[DFT (LDA)] CaHfPb2O6 (space group F-43m) (remark: doubtful: it includes the strain energy of another functional's geometry): ΔHf = -2.31 eV atom⁻¹
[DFT-PBEsol] tetragonal Ag₂CuIn₂ (space group I4mm): mean atomic volume = 18.3 Å^3/atom
[PET-MAD-S 1.6+D3(BJ) (machine-learned potential)] triclinic HfTe₂I₂ (space group P1̄): ΔHf = -0.92 eV atom⁻¹
[hybrid DFT (HSE06)] cubic Co₄CuSe₈ (space group F4̄3m), +2.4% uniaxial strain along [001]: density of states within about 0.4 eV of the Fermi energy = 0.310 states/eV per atom
[WC] cubic Ir₇Sn (space group Fm3̄m) (remark: doubtful: the average over energy may be far from the value at the Fermi level itself, and can even change the other way): density of states within about 0.2 eV of the Fermi energy = 0.816 states/eV per atom
[evGW@r2SCAN] tetragonal ordered Mg₀.₅Zn₀.₅O (space group I4̄2d), +0.75% biaxial strain in the (001) plane: theoretical minimum direct band gap = 5.044 eV [expt.: Mg0.5Zn0.5O (alloy, P63mc): band gap 4.5 eV (film)]
[HSE06+D3] monoclinic C₂H₄N₂Se₂ (space group P2₁/c), at 0.5 GPa: a = 4.058 Å, cell parameter along the b axis = 8.155 Å, lattice constant c = 8.324 Å, D_calc = 2.684 g/cm^3, average distance from each atom to its closest neighbor = 1.205 Å, minimum distance from H to its nearest neighbors = 1.029 Å
[PET-OMat-S (machine-learned potential)] trigonal Cu₂Pt (space group P3̄m1): Hill shear modulus = 70.01 GPa, Hill-averaged Young's modulus = 185.4 GPa, C11 = 305.3 GPa, C12 = 125.9 GPa, C13 = 109.4 GPa, C33 = 282.8 GPa
[PET-MAD-S 1.6 (machine-learned potential)] AlB5N6 (space group P3m1), -3.6% biaxial strain in the (10-10) plane, other dimensions held: E(ε) − E(0) = 52.09 meV/atom, avg. in-plane stress (+ = tension) = -37.85 GPa
[rMS-RPBEl] inverse Heusler Fe₂CoGe, +2% uniaxial strain along [001]: net magnetization = 1.26 Bohr magnetons per atom [expt.: unstrained Fe2CoGe (F-43m): saturation moment per atom 1.25 μB (polycrystal, 5 K, SQUID magnetometry at 5 T)]
[r2SCAN+rVV10] trigonal ordered In₀.₂₅Ga₀.₇₅P (space group P3m1), -3% biaxial strain in the (10-10) plane: lattice constant c = 12.55 Å, D_calc = 4.537 g/cm^3, average distance from each atom to its closest neighbor = 2.333 Å, minimum distance from In to its nearest neighbors = 2.441 Å, longest In bond length in the first coordination shell = 2.485 Å, out-of-plane strain normal to (101̄0) = 1.951 %
[DFT (r2SCAN)] trigonal Mg₃Cd₂ZnTe₆ (space group P3m1): bulk modulus B0 = 40 GPa
[DFT (r2SCAN)] cubic MoTlCl₆ (space group Fm3̄m): ΔHf = -0.99 eV atom⁻¹
[PET-OMat-S (machine-learned potential)] cubic TaMoNiAl (space group F4̄3m): ΔHf = -0.15 eV atom⁻¹
[hybrid DFT (HSE06)] CdB2O4 (space group Cccm): theoretical minimum direct band gap = 4.912 eV, median ħω of optical transitions = 14.35 eV
[TASK] S (space group Cmcm): directional harmonic mean hole mass ⟨1/mh*⟩⁻¹ = 1.614 m_0